## In4GaAlP6 in Cm
r²SCAN results
volume: 24 Å³/atom

## Ni$_{2}$SrP$_{2}$ in I4/mmm, -1.2% equibiaxial strain in (110)
HSE06 results
volume: 16 Å³/atom

## CCl3F3Ge in C2/m
HSE06+D3 results
volume: 23 Å³/atom

## In$_{5}$HgY$_{6}$ in Cmmm
r²SCAN results
volume: 26 Å³/atom

## C$_{4}$H$_{8}$N$_{10}$O$_{8}$ in P-1, external pressure of 1 GPa
HSE06+D3(BJ) results
remark: doubtful: the cell isn't fully relaxed
volume: 9 Å³/atom
experiment: C4H8N10O8 (P-1) at ambient pressure: volume = 9.79 Å³/atom (296 K, diffraction)

## Zn$_{8}$HgBeSe$_{6}$Te$_{4}$ in C2
HSE06 results
volume: 25 Å³/atom

## CdAg$_{2}$STe in P3m1
GGA-PBEsol results
volume: 24 Å³/atom

## Lu$_{4}$PAsSb$_{2}$ in P2/m
r²SCAN results
volume: 25 Å³/atom